| compound | space group | system | theory | average volume per atom [Å3/atom] | measured |
|---|---|---|---|---|---|
| CeMgP2Pt2 | P-3m1 | - | PET-OMat-S (machine-learned potential) | 18.2 | - |
| ordered LaCoSi0.5Ge0.5P | P2_1/m | treated as non-magnetic | r2SCAN | 19.3 | - |
| Br6NiSr | R-3 | - | HSE06 | 29.9 | - |
| SnPbMg2Se2Te2 | P3m1 | -3% biaxial strain in the (0001) plane | WC | 29.9 | - |
| Rh7W | Fm-3m | - | PET-OMat-S (machine-learned potential) | 14.2 | - |
| AuBa4Pt | C2/m | - | r2SCAN | 48.2 | - |
| CuPbMg2O4 | Pmm2 | - | rev-vdW-DF2 | 15.2 | - |
| Au3Mg4 | I4/mmm | +1.2% equibiaxial strain in (110) | PET-OMat-S (machine-learned potential) | 19.3 | - |
| Al2O4Sr | P2_1 | -1.5% equibiaxial strain in (100) | rigid-ion Morse (force field) | 13.0 | unstrained Al2O4Sr (P21): volume 13.71 Å³/atom (diffraction) |
| Ge4Ni2Pt | R-3m | +1.2% equibiaxial strain in (0001) | PET-OMat-S (machine-learned potential) | 16.0 | - |
| CSe2 | Pa-3 | at a pressure of 3 GPa | vdW-DF2 | 26.6 | - |
| Ge2MoV2 | P4/mbm | +1% equibiaxial strain in (110) | HSE06 | 14.3 | - |